How well do first-principles methods describe P (Cmce)?

Highest zone-center phonon (calculated without LO-TO splitting). Calculations give 455.9 cm⁻¹ with optB86b-vdW, 463.1 cm⁻¹ with PBE+D4, 461.6 cm⁻¹ with PBE+D3(BJ) and 456.1 cm⁻¹ with LDA. In the lab it is 467 cm⁻¹ (orthorhombic A17 black phosphorus, Raman).

Band gap. Calculations give 0.00 eV with PBE+D3, 0.00 eV with optB88-vdW, 0.00 eV with PBEsol+D3, 0.00 eV with PBE+D3(BJ), 0.00 eV with SCAN, 0.00 eV with PBEsol+D3(BJ), 0.00 eV with RPBE, 0.00 eV with TPSS, 0.00 eV with r2SCAN+D3(BJ), 0.00 eV with rSCAN, 0.00 eV with LDA, 0.00 eV with PBE+D4 and 0.00 eV with optB86b-vdW. Experiment gives 0.35 eV (orthorhombic black phosphorus (A17)) and 0.3 eV (orthorhombic layered black phosphorus, electrical measurements).

Density. Calculations give 2.916 g/cm³ with PBE+D3(BJ). Experiment gives 2.69 g/cm³ (black, orthorhombic, 295 K) and 2.7 g/cm³ (black phosphorus, approximate).

Volume. Calculations give 20.13 Å³/atom with optB88-vdW, 17.64 Å³/atom with PBE+D3(BJ), 19.48 Å³/atom with PBE+D3, 17.31 Å³/atom with LDA, 17.01 Å³/atom with PBEsol+D3, 19 Å³/atom with optB86b-vdW, 17.67 Å³/atom with PBE+D4 and 19.39 Å³/atom with r2SCAN+D3(BJ). In the lab it is 19.03 Å³/atom (293 K, diffraction).